Q: What does RPBE give for wurtzite InAs(101̄0) surface (film thickness 3.8 Å)?
A: The E_vac − E_CBM is 3.4 eV.
Experiment gives InAs (F-43m) an electron affinity of 4.9 eV.

Task: estimate the r2SCAN+rVV10 result for a nanosheet of PbSnO₂ (lead tin oxide) (No. 11) (2 ML).
Answer: E_vac − E_CBM 2.8 eV